Calculations on Zn3K6O (C2/m, no. 12) with HSE06 yield a near-Fermi-level density of states (DOS, window half-width ≈ 0.2 eV) of 0.365 states/eV per atom. Calculations on Ga2Au2Ba (I4/mmm, no. 139) (+2.25% [001] uniaxial strain) with PBEsol yield a near-Fermi-level density of states (DOS, window half-width ≈ 0.2 eV) of 0.576 states/eV per atom, an E(ε) − E(0) of 1.394 meV/atom and a longitudinal stress in uniaxial tension (+) or compression (−) of 0.852 GPa. With r2SCAN, we obtain for TaAlB (Cmcm) a near-Fermi-level density of states (DOS, window half-width ≈ 0.2 eV) of 0.310 states/eV per atom, an intraband plasma frequency ω_p (isotropic average) of 5.157 eV and a direction-averaged ρλ of 12.34 10⁻¹⁶ Ω m². With HSE06, we obtain for Mo3Al2Si4 (C2) a near-Fermi-level density of states (DOS, window half-width ≈ 0.2 eV) of 0.314 states/eV per atom. With OFR2, we obtain for Nb5W (C2/m) a near-Fermi-level density of states (DOS, window half-width ≈ 0.2 eV) of 1.222 states/eV per atom. With HSE06, we obtain for Ga3Co4Mn (R-3m, no. 166) a near-Fermi-level density of states (DOS, window half-width ≈ 0.2 eV) of 0.370 states/eV per atom, a spin polarization near the Fermi level of -41.61 % and a maximum local spin moment of 4.007 Bohr magnetons. Calculations on Ga2Ag3Ca (Cmmm, no. 65) (+2% isotropic strain within the (001) plane) with r2SCAN yield a near-Fermi-level density of states (DOS, window half-width ≈ 0.2 eV) of 0.341 states/eV per atom and an average in-plane stress (tensile positive) of 2.385 GPa. With HSE06, we obtain for Ir2WNb (Pmmm, no. 47) a near-Fermi-level density of states (DOS, window half-width ≈ 0.2 eV) of 0.542 states/eV per atom and a Fermi velocity averaged over the Fermi surface of 7.172 10⁵ m/s. Calculations on Sr2AgAuPd2Si4 (C222) with LDA yield a near-Fermi-level density of states (DOS, window half-width ≈ 0.2 eV) of 0.416 states/eV per atom. Calculations on PtRhHf (P63/mmc, no. 194) with vdW-DF-cx yield a near-Fermi-level density of states (DOS, window half-width ≈ 0.2 eV) of 0.585 states/eV per atom. Calculations on L12 FeNi3 (Pm-3m, no. 221) (-2% [110] uniaxial strain) with LDA yield a near-Fermi-level density of states (DOS, window half-width ≈ 0.2 eV) of 0.846 states/eV per atom, a Fermi velocity averaged over the Fermi surface of 2.597 10⁵ m/s, a spin polarization near the Fermi level of -62.82 %, a maximum local spin moment of 2.701 Bohr magnetons, an E(ε) − E(0) of 4.464 meV/atom and a longitudinal stress in uniaxial tension (+) or compression (−) of -7.059 GPa. Experiment gives unstrained FeNi3 (Pm-3m) an ordered moment of 2.97 μB (for Fe, neutron diffraction). Calculations on ZnCuPdLa (R3m, no. 160) (-3.6% isotropic strain within the (11-20) plane) with HSE06 yield a near-Fermi-level density of states (DOS, window half-width ≈ 0.2 eV) of 0.447 states/eV per atom, a Fermi velocity averaged over the Fermi surface of 6.169 10⁵ m/s and an average in-plane stress (tensile positive) of -5.024 GPa. Calculations on VTaC2 (Pmmn, no. 59) with HSE12s+SOC yield a near-Fermi-level density of states (DOS, window half-width ≈ 0.2 eV) of 0.357 states/eV per atom. Calculations on RhSn2 (Fm-3m) with HSE06 yield a near-Fermi-level density of states (DOS, window half-width ≈ 0.2 eV) of 0.316 states/eV per atom, a Fermi velocity averaged over the Fermi surface of 9.900 10⁵ m/s, a Hill shear modulus of 34.44 GPa, a modulus of elasticity (Hill average) of 94.16 GPa, a stiffness matrix element C11 of 168.7 GPa and a stiffness matrix element C12 of 92.42 GPa. Calculations on GaHf2N (R-3m, no. 166) with r2SCAN yield a near-Fermi-level density of states (DOS, window half-width ≈ 0.2 eV) of 0.344 states/eV per atom, a Fermi velocity averaged over the Fermi surface of 5.585 10⁵ m/s, an intraband plasma frequency ω_p (isotropic average) of 4.686 eV, a free-carrier plasma energy in the ab plane of 4.829 eV, a ħω_p,c of 4.384 eV and a direction-averaged ρλ of 15.32 10⁻¹⁶ Ω m². Calculations on Al2CuPt3 (P3m1, no. 156) with OFR2 yield a near-Fermi-level density of states (DOS, window half-width ≈ 0.2 eV) of 0.477 states/eV per atom.